Ge$_{15}$O$_{48}$Sr$_{16}$V (Fm$\bar{3}$m); r2SCANh; average volume per atom: 10.9 A^3/atom
InMoO$_{4}$ (Cmmm); r2SCAN+U; average volume per atom: 12.1 A^3/atom
SrCaGe (Pnma); DFT (r2SCAN); average volume per atom: 30.5 A^3/atom; vs expt.: volume = 30.77 Å³/atom (diffraction)
Ag$_{16}$CdMg$_{7}$O$_{32}$ (I$\bar{4}$); hybrid DFT (HSE06); average volume per atom: 11.6 A^3/atom
Ta5VC6 (C2/m); DFT (r2SCAN); average volume per atom: 10.9 A^3/atom
HfMnSi (Pnma); DFT (r2SCAN); average volume per atom: 15.6 A^3/atom
Al2Hf5N3 (R-3m); DFT (r2SCAN); average volume per atom: 14.8 A^3/atom
LiZnPS4 (I-4); DFT (r2SCAN); average volume per atom: 21.4 A^3/atom; vs expt.: volume = 20.96 Å³/atom (diffraction)